{"formula": "HfSnSSe₃", "case": "2D slab", "xc": "GGA-PBEsol", "mean distance to the closest neighbouring atom [angstrom]": 2.600, "thickness between the outermost atoms [angstrom]": 3.231, "unit cell dimension a [angstrom]": 3.681, "cell length b [angstrom]": 6.565, "average of the 6 shortest interatomic distances from the Hf site [angstrom]": 2.647}
{"formula": "SnPbAs₂", "sg": "R3m, rhombohedral", "xc": "r²SCAN+D3(BJ)", "enthalpy of formation [eV/atom]": -0.01}
{"formula": "Mn₂PBr", "sg": "Cm, monoclinic", "case": "uniaxial strain ε = -2% along [100]", "xc": "GGA-PBE", "volume per atom [Å^3/atom]": 19.7}
{"formula": "cubic cesium lead tribromide", "case": "uniaxial strain ε = +3% along [110]", "xc": "LAK", "volume per atom [Å^3/atom]": 43.3, "lab value": "unstrained CsPbBr3 (Pm-3m): volume = 40.45 Å³/atom (diffraction)"}
{"formula": "2H-SnS2", "sg": "P-3m1", "case": "+1.6% biaxial strain in the (0001) plane", "xc": "PBE+D3(BJ)", "E_strained − E_unstrained [meV per atom]": 4.935, "mean in-plane normal stress in the tension-positive convention [GPa]": 2.197}
{"formula": "TlSbTi₂O₆", "sg": "Amm2, orthorhombic", "xc": "MACE-MPA-0 (machine-learned potential)", "enthalpy of formation [eV/atom]": -2.35}
{"formula": "GaLuGe", "sg": "Imma, orthorhombic", "xc": "MACE-MPA-0 (machine-learned potential)", "remark": "without LO-TO splitting", "highest-frequency Γ mode without LO–TO splitting [cm^-1]": 232}
{"formula": "normal spinel magnesium orthotitanate", "xc": "GGA-PBE", "remark": "without LO-TO splitting", "highest-frequency Γ mode without LO–TO splitting [cm^-1]": 748, "lab value": "Mg2TiO4 (alloy, Fd-3m): highest zone-centre phonon = 728 cm⁻¹ (Raman spectroscopy)"}
{"formula": "WMoSSe₃", "sg": "P3m1, trigonal", "case": "uniaxial strain ε = +3% along [0001]", "xc": "B3LYP", "computed direct band gap [eV]": 1.809}
{"formula": "Ni₃Pt", "sg": "C2/m, monoclinic", "case": "uniaxial strain ε = -1% along [010]", "xc": "GGA-PBE", "volume per atom [Å^3/atom]": 12.2}
{"formula": "WTiHf₂Si₈", "sg": "C222, orthorhombic", "case": "+3.38% shear deformation between [001] and [100]", "xc": "GGA-PBE", "mean distance to the closest neighbouring atom [angstrom]": 2.571, "shortest bond length from Ti to its first coordination sphere [angstrom]": 2.624, "distance from titanium to the furthest atom in its first coordination sphere [angstrom]": 2.886}
{"formula": "LiBeSb", "sg": "P63/mmc", "xc": "PET-MAD-S 1.6 (machine-learned potential)", "elastic stiffness constant C44 [GPa]": 10.40, "Poisson's ratio (Hill)": 0.241, "vL (polycrystal) [km s⁻¹]": 4.410, "shear sound speed (polycrystalline) [km s⁻¹]": 2.576, "elastic-constant Debye temperature TD [K]": 314.9}
{"formula": "ZnCdSe₂", "sg": "P4̄m2, tetragonal", "xc": "r²SCAN", "computed band gap [eV]": 1.30, "lab value": "ZnCdSe2 (alloy, F-43m): band gap = 2.1 eV (experimental value quoted from Adachi's 2009 compilation)"}
{"formula": "potassium hydrogen difluoride", "sg": "I4/mcm, tetragonal", "case": "+2.4% biaxial strain parallel to (110)", "xc": "DFT-LDA", "perpendicular strain ε⊥ along the (110) normal [%]": -1.505}
{"formula": "HgAg₂SiTe₄", "sg": "I4̄2m, tetragonal", "xc": "PET-OMAD-S (machine-learned potential)", "K0 [GPa]": 45}
{"formula": "Al₅P₂As₃", "sg": "Imm2, orthorhombic", "xc": "rSCAN", "hole effective mass mh* harmonically averaged over directions [mₑ]": 0.406}
{"formula": "ZnIn", "sg": "Pm-3m", "xc": "GGA-PBEsol", "mean density of states in a window of roughly ±0.2 eV centred on EF [states/eV per atom]": 0.403, "avg. Fermi velocity vF [10⁵ m/s]": 15.48, "elastic stiffness constant C11 [GPa]": 49.28, "elastic stiffness constant C12 [GPa]": 55.59, "elastic stiffness constant C44 [GPa]": 3.62}
{"formula": "ferroelectric LN", "case": "-1.5% biaxial strain parallel to (0001)", "xc": "GGA-PBE", "unit cell dimension a [angstrom]": 5.108, "lattice constant c [angstrom]": 14.13, "theoretical density [g/cm³]": 4.614, "mean distance to the closest neighbouring atom [angstrom]": 1.913, "shortest bond length from Nb to its first coordination sphere [angstrom]": 1.882, "distance from niobium to the furthest atom in its first coordination sphere [angstrom]": 1.882, "lab value": "unstrained LiNbO3 (R3c): a = 5.152, c = 13.869 Å (293 K, diffraction), density = 4.63 g/cm³ (single crystal)"}
{"formula": "Al₂InPAs₂", "sg": "Imm2, orthorhombic", "xc": "HSE06@PBE", "computed direct band gap [eV]": 2.023}
{"formula": "CdPbS₂", "sg": "Cm, monoclinic", "xc": "rev-vdW-DF2", "unit cell dimension a [angstrom]": 11.76, "cell length b [angstrom]": 3.933, "lattice constant c [angstrom]": 4.125, "theoretical density [g/cm³]": 6.682, "mean distance to the closest neighbouring atom [angstrom]": 2.688, "interaxial angle β in the conventional cell [degrees]": 90.11}
{"formula": "InAlSn4P2", "sg": "P-6m2", "xc": "vdW-DF2", "computed band gap [eV]": 0.00}
{"formula": "MoTiN2", "sg": "P4/mmm", "xc": "MACE-MPA-0 (machine-learned potential)", "remark": "without LO-TO splitting", "highest-frequency Γ mode without LO–TO splitting [cm^-1]": 424}
{"formula": "Sn₄AuIn₄Cu", "sg": "C2, monoclinic", "xc": "PET-OMat-S (machine-learned potential)", "volume per atom [Å^3/atom]": 25.1}
{"formula": "Al₂Ge₄O₁₁", "sg": "P1̄, triclinic", "xc": "r²SCAN+D3(BJ)", "unit cell dimension a [angstrom]": 5.278, "cell length b [angstrom]": 5.299, "lattice constant c [angstrom]": 9.444, "theoretical density [g/cm³]": 3.782, "mean distance to the closest neighbouring atom [angstrom]": 1.737, "shortest bond length from O to its first coordination sphere [angstrom]": 1.687}